compound & symmetry & case & method & remark & result & lab value \\
\hline
Fe2RhRuP4 & Pm, monoclinic & - & PBEsol & - & magnetic moment per atom 0.0 μ_B/atom & - \\
VHfS4 & I-4 & spins ferromagnetic & PBEsol & - & a-axis length 5.377 Å; unit cell dimension c 10.05 Å; volumetric mass density 4.087 g/cc; mean nearest-neighbour distance 2.226 Å & - \\
Ag4SiCSe6 & Pm & - & HSE06 & - & calculated smallest direct gap 0.802 eV & - \\
Zn7Pt & Fm-3m, cubic & - & PBEsol & - & lowest zone-centre optic mode frequency (negative when imaginary) 90.78 cm⁻¹ & - \\
InNi2PdSb & P3m1, trigonal & +3% (0001) biaxial strain, out-of-plane dimension fixed & HSE06 & - & D(E) averaged from about 0.2 eV below to about 0.2 eV above EF 0.401 states/eV per atom; energy difference ΔE with respect to the unstrained lattice 28.93 meV atom⁻¹; average in-plane stress (tensile positive) 8.625 GPa & - \\
AlCo2Mn & Fm-3m, cubic & (001)-plane biaxial strain: +1.5% & PBEsol+DMFT & - & calculated band-gap energy 0.0 eV & - \\
Ga2Mn3Si & Cmmm, orthorhombic & - & r2SCAN & - & cell volume per atom 13 Å³/atom & - \\
B4P2AsSb & P3m1, trigonal & - & r2SCAN & - & elastic stiffness coefficient c33 396.6 GPa; elastic stiffness coefficient c44 108.7 GPa; Poisson's ratio (Voigt–Reuss–Hill average) 0.140; Vickers hardness (empirical model) 20.12 GPa; isotropic aggregate VP 8.356 km s⁻¹; speed of sound (shear waves, polycrystal) 5.406 km s⁻¹ & - \\
Hf4Y3LaO14 & R-3m, rhombohedral & (0001)-plane biaxial strain: -0.5% & vdW-DF2 & doubtful & harmonic average of the effective mass of holes over crystal directions 0.801 m_e & - \\
A15 AuNb3 & - & (111)-plane biaxial strain: -1.5% & MACE-MPA-0 (machine-learned potential) & - & energy difference ΔE with respect to the unstrained lattice 5.779 meV atom⁻¹; average in-plane stress (tensile positive) -3.533 GPa & - \\
β-vanadia & - & (001)-plane biaxial strain: +1% & vdW-DF-C09 & doubtful & electron effective mass m* 1.03 m_e & - \\
Ni9Co2Fe & P4/mmm, tetragonal & at 4 GPa & optPBE-vdW & - & cell volume per atom 11 Å³/atom & - \\
neptunyl(VI) fluoride & R-3m, rhombohedral & - & HSE06+D3(BJ) & - & cell volume per atom 15 Å³/atom & - \\
Ga2Te5 & C2/m & - & PBEsol & - & average Ga-site bond length (9 nearest neighbors) 3.366 Å & - \\
InAu6Cr & P4/mmm, tetragonal & FM ordering & PBEsol & - & D(E) averaged from about 0.4 eV below to about 0.4 eV above EF 0.431 states/eV per atom; spin polarization near EF 4.95 %; largest atomic spin magnetic moment 3.604 μ_B & - \\
carbon diselenide & Pnma, orthorhombic & - & HSE06+D3 & - & longest C bond length in the first coordination shell 1.688 Å & - \\
Ni4Co & I4/mmm, tetragonal & keeping the RhNi4 lattice & HSE12s & - & magnetic moment per atom 1.1 μ_B/atom & - \\
SnZrSe2S2 & P-4, tetragonal & at 6 GPa & rSCAN & - & cell volume per atom 25 Å³/atom & - \\
ordered SnTe0.25S1.75 & R3m, rhombohedral & - & MS1 & doubtful: it includes the strain energy of another functional's geometry & enthalpy of formation 0.0 eV atom⁻¹ & - \\
Nb2Se3 & P21/m, monoclinic & (100)-plane biaxial strain: +3.6% & PBEsol & - & cell volume per atom 20 Å³/atom & unstrained Nb2Se3 (P21/m): volume = 20.02 Å³/atom (diffraction) \\
BiIn2Sb & P21/m, monoclinic & - & PBEsol & - & a-axis length 4.810 Å; b 4.874 Å; unit cell dimension c 9.675 Å; volumetric mass density 8.206 g/cc; mean nearest-neighbour distance 3.046 Å; ∠(a, c) of the conventional cell 90.00 deg & - \\
Zn4PdPtScLa & Amm2, orthorhombic & - & PBEsol & - & enthalpy of formation -0.6 eV atom⁻¹ & - \\
C2H4P4 & Cc & at 1.5 GPa & r²SCAN+D3(BJ) & without LO-TO splitting & highest optical phonon frequency at Γ 3113 cm⁻¹ & - \\
AlTa2Hf3C2 & P3m1, trigonal & - & r2SCAN & - & cell volume per atom 16 Å³/atom & - \\
In2Mg2O5 & P63/mmc, hexagonal & - & RS-DDH & - & calculated smallest direct gap 3.855 eV; median optical transition energy 10.77 eV & - \\
L12 Pt3Ge & - & - & r2SCAN & - & B0 229 GPa & - \\
Sn4Au3CuLa2 & P-4m2, tetragonal & (110)-plane biaxial strain: -0.8% & MACE-MPA-0 (machine-learned potential) & - & cell volume per atom 24 Å³/atom & - \\
Ga2Ge3S3Te3 & R3m & - & r²SCAN+SOC & - & calculated band-gap energy 0.0 eV & - \\
Zn2Ni3Pt3 & Pmmm, orthorhombic & - & PBEsol & - & lowest zone-centre optic mode frequency (negative when imaginary) 82.76 cm⁻¹ & - \\
Y2S2Se & C2/m, monoclinic & - & r2SCAN & - & harmonic average of the effective mass of holes over crystal directions 0.502 m_e; ΔE vs. Immm order 23.60 meV atom⁻¹ & - \\
HRhS2 & Pmn21 & -0.8% biaxial strain in the (010) plane & HSE06+D3 & - & cell volume per atom 16 Å³/atom & - \\
MnCa2Br6 & R-3, rhombohedral & - & LDA & - & cell volume per atom 28 Å³/atom & - \\